Simulation summary

wurtzite InN (P6_3mc, #186) by r2SCAN0 => Debye temperature 404 K; vs experiment: Debye temperature 660 K (wurtzite, calorimetric, calorimetry)
rock-salt CaS (Fm-3m, #225), on the r2SCAN structure by RPA => energy of formation -2.5 eV/atom; vs experiment: formation enthalpy -480 kJ/mol (298 K)
chalcostibite CuSbS2, on the r2SCAN+rVV10 structure by an optimally tuned hybrid with spin-orbit coupling => calculated band gap 1.5 eV; vs experiment: band gap 1.5 eV (approximate)
Heusler Co2FeGe (Fm-3m) by optB86b-vdW => net moment 1.4 μB/atom; vs experiment: saturation moment per atom 1.525 μB (polycrystal, magnetometry)
C15 NbCr2 by RPBE => spin moment of Nb 0.00 μB, spin moment of Cr 0.00 μB
perovskite CsCaCl3 by HSEsol => lattice constant a 5.357 Å; vs experiment: a = 5.396 Å (perovskite)
zincite (ZnO) by DFT (PBEsol) => lattice constant a 3.230 Å, lattice constant c 5.213 Å; vs experiment: a = 3.249, c = 5.207 Å (wurtzite, 298 K, natural zincite)
rock-salt LaSe by PET-MAD (a learned potential that was trained on r2SCAN), at its own relaxed structure and not DFT's => energy of formation -2.3 eV/atom; vs experiment: formation enthalpy -405 kJ/mol (cubic, 298 K)